Calculated properties

| crystal | space group | system | theory | remark | result | lab value |
|---|---|---|---|---|---|---|
| Mn6FeAlO2 | Fm-3m | - | DFT-PBEsol | - | mean atomic volume 11.3 Å³/atom | - |
| C14H4Se12 | P21 | - | HSE06+D3 | - | mean bond length between the Se site and its 2 nearest neighbours 1.894 Å | - |
| TaTi3Si4C8 | R3m | at 6 GPa | DFT-PBEsol | - | mean atomic volume 11.4 Å³/atom | - |
| Hf2CrMn3 | R-3m | - | DFT-PBEsol | - | lattice constant a 4.966 Å; c-axis lattice parameter 11.69 Å; ρ_calc 11.45 g/cm³; mean NN distance 2.553 Å; shortest Cr–X distance (X in the first shell) 2.419 Å; maximum first-shell Cr–neighbour separation r_max 2.419 Å | - |
| Cu2GeSe2Te | Imm2 | - | PET-OMat-S (machine-learned potential) | without LO-TO splitting | highest optical phonon frequency at Γ 245 cm^-1 | - |
| YScAl2N4 | I-4m2 | - | MACE-MPA-0 (machine-learned potential) | - | lowest ω_opt(Γ) (< 0 if imaginary) -251.3 cm^-1 | - |
| C5H7N11O6 | P-1 | at 2 GPa | rVV10 | - | mean atomic volume 9.0 Å³/atom | C5H7N11O6 (P-1) at ambient pressure: volume = 9.97 Å³/atom (150 K, diffraction) |
| ordered Hf0.75Ti0.25RhSi | Cm | - | DFT-PBEsol | - | formation energy -1.09 eV atom⁻¹ | - |
| ordered LaSbO2I1.5Br0.5 | I4mm | - | HSE06+D3 | - | ρ_calc 5.971 g/cm³; mean NN distance 2.643 Å; lattice constant a 5.614 Å; c-axis lattice parameter 18.46 Å; mean bond length between the Sb site and its 4 nearest neighbours 2.273 Å | - |
| SrAg2Al2 | P4/nmm | - | HSEsol | doubtful | mean density of states in a window of roughly ±0.2 eV centred on E_F 0.430 states/eV per atom | - |
| SrCaS2O8 | R-3 | -0.8% uniaxial strain along [0001] | DFT-HSE06 | - | ⟨ε_⊥⟩ 0.220 % | - |
| Mn5Fe2Co3 | P4/mmm | +2% biaxial strain in the (100) plane, other dimensions held | DFT-PBEsol | - | total magnetic moment per atom 1.80 Bohr magnetons per atom | - |
| CH4 | I-43m | - | HSE06+D3 | - | theoretical band gap 9.45 eV | - |
| ordered NdIn0.5Ga0.5 | P4/mmm | on the lattice of La2InGa | PBEsol+SOC | - | largest atomic spin magnetic moment 3.173 μB; largest single-atom μ_orb (magnitude) 1.893 μB | - |
| Zn2MoO4 | C2/c | - | N12 | - | theoretical minimum direct energy gap 0.895 eV | - |
| Li2TlAsS4 | I-42m | +1% biaxial strain in the (100) plane | SCAN | - | effective mass of electrons 0.85 mₑ | - |
| ZrPtS4 | P2/m | +2% biaxial strain in the (100) plane | PBE0@PBE | - | theoretical band gap 1.91 eV | - |
| CaRhSe3 | Cmcm | - | DFT-PBEsol | - | formation energy -0.94 eV atom⁻¹ | - |
| ScZrBi | I4/mmm | -3% biaxial strain in the (110) plane | DFT-PBEsol | - | mean atomic volume 22.4 Å³/atom | - |
| RaSnCl6 | R-3 | - | DFT-r2SCAN | - | effective mass of electrons 0.70 mₑ | - |
| Sr5Bi2OTe | P4/mmm | at 4.5 GPa | DFT-r2SCAN | - | theoretical minimum direct energy gap 0.989 eV | - |
| RuPd3Ge2Si2 | P4mm | +1.5% biaxial strain in the (001) plane | DFT-PBEsol | - | strain component in the direction normal to (001) -1.325 % | - |
| ScSCl | R3m | - | rev-vdW-DF2 | - | Voigt–Reuss–Hill shear modulus 6.83 GPa; Hill-averaged Young's modulus 18.37 GPa; second-order elastic constant C11 40.67 GPa; second-order elastic constant C12 19.95 GPa; second-order elastic constant C13 11.23 GPa | - |
| MgCN2 | R-3m | -3% uniaxial strain along [0001], other dimensions held | r²SCAN+rVV10 | - | effective mass of electrons 0.97 mₑ | - |
| Ti | Fm-3m | - | DFT-PBEsol | - | lattice constant a 4.052 Å; ρ_calc 4.780 g/cm³; mean NN distance 2.865 Å | Ti (fcc, Fm-3m): a = 4.02 Å (film, nanostructure, nanocrystalline, initial growth stage, ion-beam sputtered); Ti (hexagonal, P63/mmc): density = 4.507 g/cm³ (298 K) |
| Hf4CrC2N3 | I4mm | - | PBEsol+DMFT | not the ground state | highest long-lived on-site d-electron moment in the paramagnetic (PM) phase 2.244 μB; instantaneous d-shell moment (maximum over sites) 2.730 μB | - |
| Ta3MnIr4 | Cmmm | - | DFT-PBEsol | - | formation energy -0.54 eV atom⁻¹ | - |
| NiIn5 | I4/mcm | -1.5% biaxial strain in the (001) plane | DFT (LDA) | - | mean density of states in a window of roughly ±0.4 eV centred on E_F 0.372 states/eV per atom | - |
| Ga2Al3NSb4 | R3m | - | DFT-r2SCAN | - | mean density of states in a window of roughly ±0.2 eV centred on E_F 0.102 states/eV per atom | - |
| Cs3H2F | Cmmm | - | SevenNet-0 (machine-learned potential) | - | B_0 7 GPa | - |
| CrNi6Sn | P4/mmm | +2% uniaxial strain along [001] | mBEEF | - | total magnetic moment per atom 0.47 Bohr magnetons per atom | - |
| SnMgSe2 | Pmmn | - | DSH | doubtful | onset of the high-absorption region (α ≥ 10/μm) 1.651 eV; extinction coefficient κ (λ = 589 nm) 0.730 | - |